First-principles data

Q: What does PBEsol+DMFT give for cubic RhPtAs in #216?
A: The largest lasting moment of a d shell in the paramagnet is 0.097 μB, the largest instantaneous moment of a d shell is 1.187 μB and the mass enhancement of the quasiparticles is 1.079.

Q: What does MS-B86bl give for ScCu2In3 in P6/mmm?
A: The volume is 19.9 Å³/atom.

Task: estimate the HSE result for RbKAg2Te2 in P-3m1.
Answer: computed smallest direct gap 1.303 eV

Task: estimate the r²SCAN result for rhombohedral SrHfO₃ in #148.
Answer: static dielectric constant 12.5
In the lab, SrHfO3 (Pnma) shows a static permittivity of 28 (single crystal).

Task: estimate the PET-OMat-S (machine-learned potential) result for trigonal Y₃As₂Bi in #164 (-1.6% isotropic strain within the (0001) plane).
Answer: energy relative to the unstrained cell 4.224 meV/atom and mean in-plane stress, positive in tension -1.565 GPa

Q: What does r²SCAN give for tetragonal Y₃Au₂Ag in #123?
A: The phonon-limited resistivity at 300 K is 25.6 μΩ cm.

Q: What does GGA-PBEsol give for tetragonal Ti₆ReMoNi₄ in #139?
A: The formation energy is -0.36 eV/atom.

Q: What does HISS give for rhombohedral Ga₇P₃As₂Sb₂ in #160 (+1.2% shear, axes [112̄0] and [0001])?
A: The computed smallest direct gap is 0.684 eV, the energy relative to the unstrained cell is 0.473 meV/atom and the shear stress is 0.547 GPa.

Q: What does GFN1-xTB (tight binding) give for tetragonal ordered GaP₀.₂As₀.₈ in #119 (-0.8% isotropic strain within the (001) plane)?
A: The lowest optical phonon at the zone centre (negative if imaginary) is 50.77 cm⁻¹.

Q: What does PET-OMat-S+D3(BJ) (machine-learned potential) give for rhombohedral MgTe in #166?
A: The volume is 31.8 Å³/atom.
As measured, MgTe (P63mc) has a volume of 32.42 Å³/atom (diffraction).

Q: What does DFT-LDA give for tetragonal Zr₂Ag₃ in #129 (-1% isotropic strain within the (100) plane)?
A: The density of states within about 0.2 eV of the Fermi level is 0.626 states/eV per atom.

Q: What does HSE give for rhombohedral In₂O₃ in #148?
A: The computed smallest direct gap is 2.748 eV.
Measurements on In2O3 (cubic, Ia-3) find a band gap of 2.8 eV (direct).

Task: estimate the GGA-PBEsol result for tetragonal LiIn₅ in #123.
Answer: density 6.830 g/cm³, mean distance to the nearest neighbour 3.116 Å, lattice constant a 3.233 Å, lattice constant c 13.52 Å and mean distance from the Li site to its 12 nearest neighbours 3.076 Å

Task: estimate the r²SCAN result for B2 MnPd in Pm-3m (+2% biaxial strain in the (110) plane) (remark: not the ground state).
Answer: volume 15.3 Å³/atom
In experiments on unstrained MnPd (Pm-3m), the volume is 15.63 Å³/atom (diffraction).

Q: What does PET-OMat-S (machine-learned potential) give for cubic Mo₆CuAg in #200?
A: The volume is 15.5 Å³/atom.

Task: estimate the GGA-PBEsol result for orthorhombic In₃PSb₂ in #44.
Answer: volume 31.3 Å³/atom